First-principles data

1. Pb$_4$O$_2$SCl$_2$ [C2/m, #12]: r²SCAN r2SCAN E$_g$ w/o SOC 2.02 eV
2. Sc2CBr2 [R-3m]: r²SCAN r2SCAN E$_g$ w/o SOC 1.00 eV
3. Y4Bi2S9 [P-3c1]: r²SCAN r2SCAN E$_g$ w/o SOC 2.45 eV
4. Cd5TeS4 [P3m1]: r²SCAN r2SCAN E$_g$ w/o SOC 0.16 eV; vs lab value: CdS0.8Te0.2 (alloy, wurtzite, P63mc): optical gap = 2.0 eV (film, direct allowed transition, optical transmission)
5. MgHgSe$_2$ [I-42d, #122]: r²SCAN r2SCAN E$_g$ w/o SOC 1.25 eV
6. C$_{11}$H$_{11}$N$_9$O$_3$ [P-1, #2]: r²SCAN r2SCAN E$_g$ w/o SOC 2.54 eV
7. niobium dioxyfluoride [P2$_1$2$_1$2$_1$, #19]: r²SCAN r2SCAN E$_g$ w/o SOC 3.37 eV; vs lab value: NbO2F (alloy, Pm-3m): band gap = 3.29 eV (UV-vis diffuse reflectance)
8. C18H17BrO4 [P-1]: r²SCAN r2SCAN E$_g$ w/o SOC 2.17 eV